Simulation summary

* Ti2HfCN2 in P-3m1: optB88-vdW calculated energy band gap 0.00 eV
* PtS, thin film exposing the (101) face, approximately 9 Å thick: HSE06@PBE calculated energy band gap 1.22 eV
* alpha-MgH2, (0 0 1) surface plane, 6.0 Å slab: PBE+D3 (remark: doubtful: it includes the strain energy of another functional's geometry) E_surf 0.86 J/m2
* LaTh3Zn2 in Fmm2, (1 1 0) surface plane, 4.8 Å slab: DFT-PBEsol E_surf 1.16 J/m2
* InSb-I, (1 1 0) surface plane, 9.4 Å slab: DFT-PBE E_surf 0.35 J/m2
* ordered Sn0.5Ge1.5SiN4 in Pm, Ga_Si defect (site 1 of 2), on 1 of 4 sublattice sites: DFT-PBEsol length of lattice vector a 8.054 Å, lattice parameter b 3.098 Å, cell length c 8.152 Å, average distance from the impurity site to the 4 nearest atoms 1.900 Å, atomic volume change ΔΩ/Ω_0 2.180 %
* BiTeCl in P63mc, sheet, 1 layer: PET-OMat-S (machine-learned potential) (remark: doubtful: it includes the strain energy of another functional's geometry) formation energy per atom -0.68 eV/atom
* CoAg3 in Pm-3m: WC (remark: doubtful) DOS near E_F (about ±0.4 eV) 1.206 states/eV per atom, spin polarization P close to the Fermi level -77.46 %
* LaSiGeTaO8 in I-4m2: MACE-MPA-0+D3(BJ) (machine-learned potential) C44 78.67 GPa, maximum zone-centre phonon frequency ω_max of the modelled cell 1012 cm-1, energy relative to the composition-weighted average of LaSi2TaO8 and LaGe2TaO8 in their I-4m2 forms -11.78 meV atom⁻¹, Poisson's ratio ν_H in the Hill approximation 0.321, longitudinal acoustic velocity (polycrystalline average) 7.037 km/s, transverse sound velocity v_t of the polycrystalline aggregate 3.610 km/s
* PdPb2 in I4/mcm, (1 0 1) surface plane, 4.4 Å slab: DFT-r2SCAN calculated energy band gap 0.00 eV; vs experimental value: bulk PdPb2 (I4/mcm): band gap 0 eV (a metal, no gap)
* baddeleyite TiO2, (0 1 0) surface plane, 9.7 Å slab: RPBE VBM depth below vacuum 3.71 eV; vs experimental value: TiO2 (anatase, I41/amd): ionisation energy 7.3 eV (valence band maximum relative to vacuum)
* 6H-ZnS in P63mc, (10-10) surface plane, 4.3 Å slab: revPBE+D3 EA 3.65 eV; vs experimental value: ZnS (zincblende, F-43m): electron affinity 3.9 eV